DFT results

According to hybrid DFT (HSE06), a free-standing 2D crystal of ordered In$_{0.5}$Ga$_{0.5}$Se has a calculated smallest direct gap of 2.314 eV.
According to DFT (PBEsol), ordered HfGe$_{0.5}$Si$_{0.5}$Te (P$\bar{4}$m2) has a formation energy of -0.75 eV per atom.
According to DFT (PBEsol), ordered Sc$_{0.6}$In$_{0.4}$N (R$\bar{3}$m) (remark: doubtful: it includes the strain energy of another functional's geometry) has a formation energy of -1.21 eV per atom.
At the MACE-MPA-0 (machine-learned potential) level, SiSn (Pm-3m) shows a volume of 21.4 Å³ per atom.
According to DFT (r2SCAN), intermetallic BaAu$_{2}$ (P6/mmm) has a lattice constant a of 4.847 Å, a lattice constant c of 4.177 Å, a density of 10.38 g/cm³ and a mean distance to the nearest neighbour of 3.030 Å. Experiment gives BaAu2 (P6/mmm) a = 4.804, c = 4.119 Å (diffraction).
According to DFT (r2SCAN), titanium tin sulfide (TiSnS$_{4}$) (I$\bar{4}$) has a hole mass (harmonic mean over directions) of 0.952 m_e, a shear modulus (Hill average) of 10.19 GPa, a Young's modulus (Hill average) of 25.00 GPa, an elastic constant C11 of 24.37 GPa and an elastic constant C12 of 2.83 GPa.
According to GFN1-xTB (tight binding), TiSi4C5 (R3m) (remark: without LO-TO splitting) has a highest zone-center phonon frequency of 796 cm⁻¹.
At the PET-OMAD-S (machine-learned potential) level, titanium aluminum carbide (Ti$_{3}$AlC$_{2}$) (P6$_{3}$/mmc) ((0001) biaxial strain, ε = -2%) shows an energy relative to the unstrained cell of 11.71 meV/atom and a mean in-plane stress, positive in tension of -7.766 GPa.
According to DFT (r2SCAN), intermetallic RuCo (P3m1) ((0001) biaxial strain, ε = -2%) has a net magnetic moment of 0.82 μB per atom.
At the SevenNet-l3i5 (machine-learned potential) level, wurtzite ZnS (P63mc) (started as wurtzite) shows a volume of 20.3 Å³ per atom. Experimentally, ZnS (P63mc) has a volume of 19.81 Å³/atom (diffraction).
According to DFT-LDA, hexagonal LaCl$_{3}$ (P6$_{3}$/m) (biaxially strained by -2.4% in the (0001) plane, cell otherwise fixed) has a calculated smallest direct gap of 4.011 eV. As measured, unstrained LaCl3 (P63/m) has a band gap of 7.0 eV.
At the PBE+D3 level, InAlCO (P3m1) ((0001) biaxial strain, ε = +2.4%) (remark: doubtful: the average over energy may be far from the value at the Fermi level itself, and can even change the other way) shows a density of states within about 0.2 eV of the Fermi level of 0.131 states/eV per atom.